Within PW91, rock-salt ZrN (space group #225) is found to have a N(E) within ~0.2 eV of E$_{F}$ of 0.340 states/eV per atom, a ⟨v$_{F}$⟩ of 10.03 10⁵ m/s, a polycrystalline shear modulus in the Voigt-Reuss-Hill approximation of 150.6 GPa, an isotropic Young's modulus in the Voigt–Reuss–Hill (VRH) scheme of 376.5 GPa, a c$_{11}$ of 533.7 GPa and a c$_{12}$ of 109.8 GPa. Measurements on it find a shear modulus of 159 GPa (NaCl type), a Young's modulus of 510 GPa (fcc), a C11 of 471 GPa (295 K, neutron scattering) and a C12 of 88 GPa (rock salt).

ZrGeSi$_{2}$O$_{8}$ (space group #5) was studied in rigid-ion Morse (force field), where its cell volume per atom equals 16.1 Å3/atom.

KLiTa2O6 (space group R3) (at 1.5 GPa) was studied in HSE06@PBE, where its calculated band gap E$_{g}$ equals 4.51 eV.

Sc$_{2}$GaAlO$_{6}$ (space group #8) (at 7.5 GPa) was studied in PBE0, where its calculated band gap E$_{g}$ equals 6.52 eV.

LiCo$_{11}$O$_{17}$ (space group #160) was studied in PBE+U, where its maximum atom-resolved spin moment equals 2.650 μ_B.

Within PBE, RuNiAl$_{2}$ (space group #123) (+0.8% uniaxial strain along [001]) is found to have a N(E) within ~0.2 eV of E$_{F}$ of 0.359 states/eV per atom, a ⟨v$_{F}$⟩ of 5.233 10⁵ m/s, an E$_{strain}$ of 0.628 meV/atom and a uniaxial tensile stress (negative in compression) of 1.958 GPa.

Within PBEsol, Zn$_{2}$SSe (space group #216) (remark: doubtful: it includes the strain energy of another functional's geometry) is found to have a total-energy difference E − E(ordered R3m) of -0.012 meV/atom.

Within r²SCAN, Au$_{3}$Ag$_{2}$In$_{2}$Sn$_{3}$ (space group #6) (at 3 GPa) is found to have a N(E) within ~0.2 eV of E$_{F}$ of 0.354 states/eV per atom.

Ta$_{4}$NbVN$_{6}$ (space group #174) (at 2.5 GPa) was studied in r²SCAN, where its cell volume per atom equals 11.0 Å3/atom.

HfZrO$_{4}$ (space group #166) (on the lattice of HfTiO4) was studied in TPSS, where its calculated direct band gap equals 4.024 eV.

Within PBEsol, hexagonal diamond Si (remark: without LO-TO splitting) is found to have a highest phonon wavenumber at q = 0 (without LO–TO splitting) of 504 cm^-1. Measurements on it find a highest zone-centre phonon of 516 cm⁻¹ (4-layer polytype, powder, Raman at room temperature).

Within rSCAN, Cd$_{2}$SSe (space group #160) is found to have a hole eff. mass (directional harmonic avg.) of 0.281 m_e.